Calculated properties

compound, space group, system, method, result, experimental value
NiPdCoFe3, Amm2, "(010) facet, 7.3 Å thick film", PBEsol, density of states N(E) averaged over approximately EF ± 0.2 eV 1.035 states/eV per atom; DOS spin polarization near EF -69.72 %; largest local magnetic moment (spin contribution) 2.936 Bohr magnetons, -
ordered HfSe1.5S0.5, Cm, "isolated sheet, layer count 3", PBE0@PBE, calculated band gap 1.9 eV, "bulk HfSe1.5S0.5 (alloy, P-3m1): band gap = 1.35 eV (300 K, optical absorption edge)"
potassium iodide (KI), Pm-3m, -, PBE0@PBE, calculated band gap 4.9 eV, KI (Fm-3m): optical gap = 5.8 eV (lowest absorption peak)
Co3Fe, Pmmm, "(110) facet, 8.0 Å thick film", LDA (VWN), total magnetic moment per atom 1.8 μB per atom, -
Ge2SSe, P21/m, -, r2SCAN+rVV10+SOC, hole effective mass mh* harmonically averaged over directions 0.541 m_e, -
Li3Ag3Sn2, Pmmm, "Zn substituting for Ag (site 1 of 3), 16.7% Zn", PW91, density of states N(E) averaged over approximately EF ± 0.4 eV 0.311 states/eV per atom, -
CsAuTe, Pmma, under -2.4% of biaxial strain in the (001) plane, PBEsol, calculated largest gap near EF 0.908 eV; calculated occupied-unoccupied gap 0.908 eV, -
In4AsPO10, P1, -, MACE-MPA-0 (machine-learned potential), mean atomic volume 14 Å^3/atom, -